## cinnabar (HgS) (space group P3221)
HSE06 results
calculated band gap: 2.4 eV
observed: band gap 2.0 eV

## La3Ga5HfO14 (space group P321)
DD-RSH-CAM with spin-orbit coupling results
calculated band gap: 7.0 eV

## perovskite barium metastannate, start: r²SCAN
GW (G0W0 from r2SCAN) results
calculated band gap: 3.1 eV
observed: band gap 2.95 eV (cubic perovskite, single crystal, optical transmission)

## hafnium zirconate (HfZrO<sub>4</sub>) (space group P2<sub>1</sub>)
HSE06 results
calculated band gap: 5.3 eV

## Al<sub>4</sub>Si (space group I4/m)
r2SCAN results
calculated band gap: 0.0 eV

## rubidium manganate(VI) (Rb<sub>2</sub>MnO<sub>4</sub>) (space group Pnma)
HSE06 results
calculated band gap: 1.9 eV

## chalcopyrite zinc germanium diphosphide
HSE06 results
calculated band gap: 1.9 eV
observed: band gap 2.2 eV (chalcopyrite, 0 K, direct)

## Rb<sub>2</sub>CuTaS<sub>4</sub> (space group Fddd)
HSE06 results
calculated band gap: 3.4 eV